compound	symmetry	system	lab value	theory	result
ordered InSe0.5S0.5	R3m	-	-	PBE+D3(BJ)	lattice constant a 3.957 angstrom; lattice parameter c 24.51 angstrom
B32 NaTl	-	In_Tl, In doping level: 12.5%	-	PBEsol	lattice constant a 7.454 angstrom; mean dopant–neighbour distance over the 8 closest atoms 3.213 angstrom; change in cell volume per atom -1.039 %
Ti2CN	R-3m	P substituting for N, 25% P	-	PBEsol	lattice constant a 3.076 angstrom; lattice parameter c 15.09 angstrom; mean dopant–neighbour distance over the 6 closest atoms 2.285 angstrom; change in cell volume per atom 7.294 %
ordered PdGe0.25Si0.75	Pm	Sb_Si (site 2 of 3), 8.33% Sb-doped, at a (010) biaxial strain of -3% (ordered structure's axes)	-	PBE	lattice constant a 5.508 angstrom; length of lattice vector b 3.723 angstrom; lattice parameter c 6.042 angstrom; mean dopant–neighbour distance over the 8 closest atoms 2.726 angstrom; change in cell volume per atom 2.109 %
BaO6PbSn2	Amm2	-	-	r2SCAN	lattice constant a 8.213 angstrom; length of lattice vector b 5.806 angstrom; lattice parameter c 5.839 angstrom
C4NbTi3	Pmmm	B_C (site 2 of 3), B doping level: 6.25%	-	PBEsol	lattice constant a 3.076 angstrom; length of lattice vector b 4.346 angstrom; lattice parameter c 6.143 angstrom; mean dopant–neighbour distance over the 6 closest atoms 2.206 angstrom; change in cell volume per atom 0.624 %
ClCs4F2I	P4/m	-	-	PBEsol	lattice constant a 8.323 angstrom; lattice parameter c 4.035 angstrom
ordered Cd0.2Hg0.8S	I-4m2	-	-	PBEsol	lattice constant a 4.154 angstrom; lattice parameter c 29.24 angstrom
HfTiSi4	F222	Ta substituting for Hf, 1 in 6	-	PBEsol	lattice constant a 4.868 angstrom; length of lattice vector b 8.339 angstrom; lattice parameter c 8.675 angstrom; mean dopant–neighbour distance over the 10 closest atoms 2.695 angstrom; change in cell volume per atom -0.923 %
Hf3ZrO8	P-4m2	-	-	r2SCAN	lattice constant a 3.583 angstrom; lattice parameter c 10.42 angstrom
HfTi3N4	P4/mmm	-	-	PBE	lattice constant a 3.076 angstrom; lattice parameter c 8.660 angstrom; ρ_calc 7.661 g/cc; ⟨dNN⟩ 2.104 angstrom; separation of the closest pair of atoms 2.042 angstrom
Ba2O3Pd	Immm	P_O (next to 1 Pd), on 1 of 15 sublattice sites	-	PBEsol	lattice constant a 3.899 angstrom; length of lattice vector b 4.098 angstrom; lattice parameter c 13.43 angstrom; mean distance between the dopant and the closest atom 2.212 angstrom; change in cell volume per atom 3.999 %
MoGeSi	Pmn21	-	-	PBE	lattice constant a 3.410 angstrom; length of lattice vector b 6.248 angstrom; lattice parameter c 8.523 angstrom; ρ_calc 7.192 g/cc; ⟨dNN⟩ 2.557 angstrom; separation of the closest pair of atoms 2.493 angstrom
Al3Cu2	P-3m1	Ge_Al (11-fold site), doped at 1 in 27, biaxially strained by +1.6% in the (0001) plane	-	PBE	lattice constant a 4.209 angstrom; lattice parameter c 5.024 angstrom; mean dopant–neighbour distance over the 11 closest atoms 2.800 angstrom; change in cell volume per atom 0.425 %
CuPt-ordered In0.5Ga0.5Sb	-	Sn_In, on 1 of 7 sublattice sites	-	r2SCAN	lattice constant a 4.505 angstrom; lattice parameter c 22.11 angstrom; mean dopant–neighbour distance over the 4 closest atoms 2.834 angstrom; change in cell volume per atom 0.889 %
wurtzite ZnSe	P63mc	-	a = 3.98, c = 6.53 Å (wurtzite), density = 5.26 g/cm³ (wurtzite, 300 K)	PBE	lattice constant a 4.050 angstrom; lattice parameter c 6.652 angstrom; ρ_calc 5.073 g/cc; ⟨dNN⟩ 2.483 angstrom; separation of the closest pair of atoms 2.483 angstrom
1T-Se2Ti	-	-	a = 3.548, c = 5.998 Å (CdI2 type), density = 5.26 g/cm³ (hexagonal)	PBE+D3(BJ)	lattice constant a 3.481 angstrom; lattice parameter c 5.861 angstrom; ρ_calc 5.556 g/cc; ⟨dNN⟩ 2.541 angstrom; mean interlayer spacing ⟨d⟩ 5.861 angstrom
Ni3TeO6	R3	Fe substituting for Ni (site 3 of 3), 1 in 12	-	PBEsol	lattice constant a 5.077 angstrom; lattice parameter c 13.79 angstrom; mean dopant–neighbour distance over the 6 closest atoms 2.055 angstrom; change in cell volume per atom 0.712 %
rutile HfO2	P42/mnm	F_O, F doping level: 12.5%	-	r2SCAN	lattice constant a 4.888 angstrom; lattice parameter c 3.194 angstrom; mean dopant–neighbour distance over the 3 closest atoms 2.288 angstrom; change in cell volume per atom 2.552 %
Hf2Au	I4/mmm	V substituting for Hf, under -0.75% of biaxial strain in the (001) plane, 1 in 18	-	PBEsol	lattice constant a 3.185 angstrom; lattice parameter c 11.55 angstrom; mean dopant–neighbour distance over the 12 closest atoms 3.007 angstrom; change in cell volume per atom -1.035 %
CuOScTe	Pmm2	-	-	PBE	lattice constant a 3.957 angstrom; length of lattice vector b 4.109 angstrom; lattice parameter c 4.585 angstrom
AsCCsY2	P4mm	Ca_Y, 25% Ca-doped, at a (001) biaxial strain of +1% (ordered structure's axes)	-	PBE	lattice constant a 4.844 angstrom; lattice parameter c 7.606 angstrom; mean dopant–neighbour distance over the 2 closest atoms 2.576 angstrom; change in cell volume per atom 0.003 %
MgS2SeZn2	P3m1	I_Se, +1.5% biaxial strain in the (0001) plane (indexed on the ordered cell), 1 in 4	-	PBE	lattice constant a 4.040 angstrom; lattice parameter c 9.877 angstrom; mean dopant–neighbour distance over the 4 closest atoms 2.849 angstrom; change in cell volume per atom 2.404 %
AsFe2	P4/nmm	Zn_Fe (12-fold site), on 1 of 16 sublattice sites	-	PBEsol	lattice constant a 3.551 angstrom; lattice parameter c 5.845 angstrom; mean dopant–neighbour distance over the 12 closest atoms 2.529 angstrom; change in cell volume per atom 0.026 %
ordered AsSbS1.5Te1.5	P-1	-	-	PBE+D3(BJ)	lattice constant a 3.975 angstrom; length of lattice vector b 6.911 angstrom; lattice parameter c 9.604 angstrom; ρ_calc 5.652 g/cc; ⟨dNN⟩ 2.655 angstrom; mean nearest-neighbour (NN) distance of sulfur for a coordination number of 3 2.678 angstrom
P2Si	Pbam	-	a = 10.08, b = 13.98, c = 3.436 Å (on the paper's own axes)	PBE+D3(BJ)	lattice constant a 9.450 angstrom; length of lattice vector b 13.85 angstrom; lattice parameter c 3.454 angstrom; ρ_calc 2.645 g/cc; ⟨dNN⟩ 2.259 angstrom; mean interlayer spacing ⟨d⟩ 6.927 angstrom
Mo	Im-3m	-	a = 3.146 Å (X-ray powder camera), density = 10.22 g/cm³ (bcc, 293 K)	PBE	lattice constant a 3.161 angstrom; ρ_calc 10.09 g/cc; ⟨dNN⟩ 2.738 angstrom; mean nearest-neighbour (NN) distance of molybdenum for a coordination number of 8 2.738 angstrom
Ti3Co3Ge2Si	P3	Ga substituting for Ge (next to 6 Co and 3 Ti), 1 in 6	-	r2SCAN	lattice constant a 6.046 angstrom; lattice parameter c 3.768 angstrom; mean dopant–neighbour distance over the 9 closest atoms 2.493 angstrom; change in cell volume per atom 0.146 %
NaAlSi	Cmme	As substituting for Si, under -1% of biaxial strain in the (110) plane, 1 in 8	-	PBE	lattice constant a 5.787 angstrom; length of lattice vector b 5.952 angstrom; lattice parameter c 7.275 angstrom; mean dopant–neighbour distance over the 4 closest atoms 2.639 angstrom; change in cell volume per atom 0.951 %
Cr2Ge6Mo	C222	-	-	PBE	lattice constant a 4.762 angstrom; length of lattice vector b 8.217 angstrom; lattice parameter c 6.682 angstrom; ρ_calc 8.076 g/cc; ⟨dNN⟩ 2.591 angstrom; separation of the closest pair of atoms 2.573 angstrom
BaNa2Si4	Ima2	Sr_Na (13-fold site), on 1 of 8 sublattice sites	-	PBE	lattice constant a 9.693 angstrom; length of lattice vector b 17.62 angstrom; lattice parameter c 8.563 angstrom; mean dopant–neighbour distance over the 13 closest atoms 3.594 angstrom; change in cell volume per atom -1.456 %
PdNiAuAg	Cm	Cu substituting for Pd, 25% Cu	-	PBE	lattice constant a 9.373 angstrom; length of lattice vector b 2.816 angstrom; lattice parameter c 4.750 angstrom; mean dopant–neighbour distance over the 12 closest atoms 2.758 angstrom; change in cell volume per atom -1.483 %